DFT results

Compound  Symmetry  System  Theory  Remark  Result  observed
Al$_{4}$NP$_{2}$Sb  P$\bar{4}$m2  -  HSE03  -  calculated smallest direct gap 0.627 eV; Hill shear modulus 49.13 GPa; Young's modulus (Voigt–Reuss–Hill average) 125.3 GPa; second-order elastic constant C$_{11}$ 173.2 GPa; second-order elastic constant C$_{12}$ 55.09 GPa; second-order elastic constant C$_{13}$ 67.95 GPa  -
BaCa$_{2}$OP$_{2}$Sr  I4mm  -  MACE-MPA-0 (machine-learned potential)  without LO-TO splitting  maximum zone-center phonon frequency (no LO-TO splitting) 378 cm⁻¹  -
ordered YW$_{0.5}$Mo$_{0.5}$  P4mm  -  PET-OMat-S (machine-learned potential)  -  mean atomic volume 23.2 Å³ per atom  -
TiNBr  R-3m  -1% uniaxial strain along [11-20]  vdW-DF-cx  -  calculated smallest direct gap 1.129 eV  -
HfMoNiZr  P4mm  -  DFT (PBEsol)  -  density of states within about 0.2 eV of the Fermi energy 0.870 states/eV per atom; average electron speed at the Fermi level 3.381 10⁵ m/s; Hill shear modulus 54.25 GPa; Young's modulus (Voigt–Reuss–Hill average) 146.1 GPa; second-order elastic constant C$_{11}$ 248.2 GPa; second-order elastic constant C$_{12}$ 136.3 GPa  -
AlNi$_{2}$Y  P6$_{3}$/mmc  on the lattice of ScNi2Al  MS-B86bl  -  density of states within about 0.2 eV of the Fermi energy 0.557 states/eV per atom  -
BaIn$_{3}$Pt  I4mm  -  DFT (LDA)  -  calculated bandgap 0.00 eV  -
HgMoO$_{4}$  C2/c  +1.2% biaxial strain in the (100) plane  MACE-MPA-0 (machine-learned potential)  -  mean atomic volume 15.2 Å³ per atom  unstrained HgMoO4 (C2/c): volume 13.58 Å³/atom (diffraction)
TaZnZr  Imma  -  hybrid DFT (HSE06)  without LO-TO splitting  maximum zone-center phonon frequency (no LO-TO splitting) 252 cm⁻¹  -
KNO3  R32  -  MS-B86bl  -  formation energy from the elements -0.85 eV/atom  KNO3 (orthorhombic, Pnma): formation enthalpy -495 kJ/mol
MgSSe$_{2}$TeZn$_{3}$  Cm  -  PET-MAD-S 1.6 (machine-learned potential)  -  Hill shear modulus 25.35 GPa; Young's modulus (Voigt–Reuss–Hill average) 65.91 GPa; Hill-averaged Poisson ratio 0.300; aggregate compressional wave velocity V$_{P}$ 4.384 km/s; transverse sound velocity v$_{t}$ of the polycrystalline aggregate 2.343 km/s; Debye characteristic temperature from elastic data 269.4 K  -
AuCNb$_{2}$  R$\bar{3}$m  -  DFT (r2SCAN)  -  mean atomic volume 15.0 Å³ per atom  -